Computed values

| crystal | symmetry | system | lab value | method | volume per atom [Å^3/atom] |
|---|---|---|---|---|---|
| Mo₂WN₃ | P3̄m1, no. 164 | - | - | GGA-PBE | 10.1 |
| Zr₂CaBaO₆ | Amm2, no. 38 | - | - | TPSS | 14.6 |
| Ge₅SiN₈ | I4̄, no. 82 | (001) plane strained biaxially by +1.2% | - | PET-MAD-S 1.6 (machine-learned potential) | 11.0 |
| CrVRbO₆ | Imma, no. 74 | - | - | DFT-LDA | 12.5 |
| GaInPAs | P3m1, no. 156 | (0001) plane strained biaxially by -1.2% | - | DFT-LDA | 23.1 |
| TaHfC₂ | P4̄m2, no. 115 | (100) plane strained biaxially by +1% | - | vdW-DF | 15.5 |
| CsCl-type CsI | Pm-3m | - | volume = 47.62 Å³/atom (diffraction) | GGA-PBE | 50.7 |
| wurtzite CdTe | - | - | CdTe (F-43m): volume = 34.01 Å³/atom (diffraction) | GGA-PBEsol | 34.3 |
| Cu₄Ni | C2/m, no. 12 | (100) plane strained biaxially by -0.5% | - | PET-MAD-S 1.6 (machine-learned potential) | 11.1 |
| MoSSe | P6₃mc, no. 186 | - | - | rev-vdW-DF2 | 19.5 |
| Al₂CoCu | P4/mmm, no. 123 | - | - | DFT-LDA | 11.7 |
| BiAgBa | P6₃/mmc, no. 194 | - | volume = 32.17 Å³/atom (293 K, diffraction) | PET-OMat-S (machine-learned potential) | 34.4 |
| TaScLi₂S₄ | P2/m, no. 10 | +3% uniaxial strain parallel to [010] | - | PET-MAD-S 1.6 (machine-learned potential) | 17.1 |
| OsZnSrO₄ | I4mm, no. 107 | at 6 GPa | - | PET-OMat-S (machine-learned potential) | 12.8 |
| NbRuO₄ | Cmmm, no. 65 | (001) plane strained biaxially by -1% | - | GGA-PBEsol | 10.9 |
| Au2In3Sb | R3m | -2.25% biaxial strain in the (0001) plane | - | GGA-PBE | 25.6 |
| Pt2Pd2SiGe3 | Pm | - | - | DFT-LDA | 15.5 |
| VCuCsF₆ | C2/c, no. 15 | - | - | PBE+U | 16.6 |
| Ba4Hf2ZrTiO12 | I4mm | -0.5% uniaxial strain along [100] | - | PET-OMAD-S (machine-learned potential) | 13.9 |
| In2AlAsSb2 | Pm | - | - | GGA-PBE | 31.9 |
| Nb3NiZn | I4mm | +1.6% uniaxial strain along [100] | - | PET-OMAD-S (machine-learned potential) | 15.4 |
| InF₃ | R3̄c, no. 167 | - | volume = 15.19 Å³/atom (diffraction) | GGA-PBEsol | 15.2 |
| Zn₃MgS₄ | P3m1, no. 156 | -1.2% uniaxial strain parallel to [0001] | - | GGA-PBEsol | 19.9 |
| Ni₂Co₃Si₁₀ | C2/m, no. 12 | (001) plane strained biaxially by +1.2% | - | GFN1-xTB (tight binding) | 14.2 |
| L21 AlFeCo₂ | - | - | - | EAM (force field) | 12.2 |
| H₂CdSnO₄ | Pm, no. 6 | - | - | GGA-PBEsol | 10.1 |
| Hg₂SeTe | P3m1, no. 156 | -1.2% uniaxial strain parallel to [112̄0] | - | GGA-PBEsol | 31.7 |
| Ti3Al | P63/mmc | - | volume = 16.72 Å³/atom (300 K, diffraction) | WC | 16.2 |
| zinc-blende CdS | - | - | volume = 24.81 Å³/atom (diffraction) | DFT-LDA | 24.1 |
| AlN | F-43m | -1% uniaxial strain along [001] | unstrained AlN (P63mc): volume = 10.43 Å³/atom (diffraction) | r²SCAN | 10.4 |
| Ge₃Si₅ | R3m, no. 160 | - | - | PET-OMAD-S (machine-learned potential) | 20.9 |
| W₂SSe₃ | P3m1, no. 156 | - | - | optB88-vdW | 20.7 |